DFT results

formula & space group & method & remark & result & observed \\
\hline
RbHCl2 & I4/mcm & HSE06 & - & calculated least direct gap 6.88 eV; calculated band gap with spin-orbit coupling 6.83 eV & - \\
Sr$_{3}$SiCl$_{2}$ & Immm & HSE06 & - & calculated least direct gap 0.55 eV; calculated band gap with spin-orbit coupling 0.41 eV & - \\
beta-Ga$_{2}$Se$_{3}$ & - & r²SCANh & - & calculated least direct gap 2.21 eV; density 4.98 g/cm³; energy above competing phases -22 meV/atom & band gap 1.98 eV (β, 300 K, electrical) \\
Mg2GeSiN4 & Pmn21 & HSE06 & - & calculated least direct gap 4.00 eV; density 3.85 g/cm³; energy above competing phases 54 meV/atom & - \\
InOF & Fddd & HSE06 & - & calculated least direct gap 3.11 eV; calculated band gap with spin-orbit coupling 3.12 eV & - \\
KAlSe$_{2}$ & I4/mcm & HSE06 & - & calculated least direct gap 3.97 eV; calculated band gap with spin-orbit coupling 3.84 eV & - \\
Mg$_{2}$CdZn$_{2}$Se$_{5}$ & I$\bar{4}$m2 & HSE06 & - & calculated least direct gap 2.49 eV & - \\
K$_{2}$MgSiO$_{4}$ & Pca2$_{1}$ & HSE06 & - & calculated least direct gap 5.81 eV; density 2.75 g/cm³; energy above competing phases -22 meV/atom & - \\
rock-salt SnTe & - & HSE06 & - & calculated least direct gap 0.20 eV; calculated band gap with spin-orbit coupling 0.00 eV & band gap 0.18 eV, band gap 0.18 eV (rock salt) \\
PbSnS$_{2}$ & Pmn2$_{1}$ & HSE06+D3 & - & calculated least direct gap 1.52 eV; density 6.75 g/cm³; energy above competing phases 15 meV/atom & PbSnS2 (teallite, Pnma): density 6.36 g/cm³ \\
CaC4N6 & Pnnm & r²SCAN+rVV10 & - & calculated least direct gap 4.73 eV & - \\
In$_{4}$Se$_{3}$ & Pnnm & HSE06 & - & calculated least direct gap 0.62 eV & band gap 0.65 eV \\
Ruddlesden-Popper Ba$_{2}$SnO$_{4}$ & I4/mmm & HSE06 & - & calculated least direct gap 4.81 eV; density 6.64 g/cm³; energy above competing phases -31 meV/atom & Ba2SnO4 (I4/mmm): density 6.4 g/cm³ (nanostructure, experimental, nanocrystalline powder, hydrostatic in toluene) \\
TiAl$_{8}$C$_{7}$ & R$\bar{3}$m & HSE06 & - & calculated least direct gap 0.96 eV; density 3.22 g/cm³; energy above competing phases 44 meV/atom & - \\
NaGdCoWO$_{6}$ & P2$_{1}$ & HSE06 & - & calculated least direct gap 3.62 eV & - \\
Ag3NSeO3 & R3c & HSE06 & - & calculated least direct gap 2.01 eV & - \\
BiScSe$_{3}$ & Pnma & HSE06 & - & calculated least direct gap 1.82 eV; calculated band gap with spin-orbit coupling 1.32 eV & - \\
Zr$_{3}$Pt$_{3}$Sb$_{4}$ & I$\bar{4}$3d & HSE06 & - & calculated least direct gap 1.39 eV & - \\
Cd4TeSe3 & I-42m & HSE06 & - & calculated least direct gap 1.42 eV; calculated band gap with spin-orbit coupling 1.24 eV & - \\
Ti$_{3}$Sn$_{2}$O$_{10}$ & P4$_{2}$/mnm & HSE06 & - & calculated least direct gap 3.48 eV & - \\
Lu$_{2}$HgO$_{4}$ & Fd$\bar{3}$m & HSE06 & - & calculated least direct gap 2.50 eV; calculated band gap with spin-orbit coupling 2.43 eV & - \\
Cu2CdGeTe3S & Cm & HSE06 & - & calculated least direct gap 0.78 eV; calculated band gap with spin-orbit coupling 0.62 eV & - \\
YInSe$_{3}$ & R3m & HSE06 & - & calculated least direct gap 1.49 eV & - \\
CaNbO4 & P-1 & HSE06 & - & calculated least direct gap 4.77 eV; calculated band gap with spin-orbit coupling 4.71 eV & - \\
Cu3SI & Pnma & HSE06 & - & calculated least direct gap 1.72 eV & - \\
Cu$_{2}$GaAlS$_{4}$ & I$\bar{4}$ & HSE06 & - & calculated least direct gap 2.61 eV; calculated band gap with spin-orbit coupling 2.60 eV & - \\
Cu$_{2}$BeGeTe$_{4}$ & I$\bar{4}$ & HSE06 & - & calculated least direct gap 1.03 eV; calculated band gap with spin-orbit coupling 0.47 eV & - \\
LiNd(SO4)2 & P-1 & HSE06 & 4f levels left out & calculated least direct gap 7.09 eV & - \\
chalcopyrite MgSiAs$_{2}$ & - & HSE06 & - & calculated least direct gap 1.78 eV & optical gap 1.83 eV (at an unstated temperature) \\
CaLa2Te4 & I-42d & HSE06 & - & calculated least direct gap 1.87 eV; calculated band gap with spin-orbit coupling 1.57 eV & - \\
AgMg2InTe4 & I-42m & r²SCANh & - & calculated least direct gap 2.18 eV; density 4.80 g/cm³; energy above competing phases 6 meV/atom & - \\
MgSbF$_{5}$ & Pnma & HSE06 & - & calculated least direct gap 5.99 eV; density 3.81 g/cm³; energy above competing phases 72 meV/atom & - \\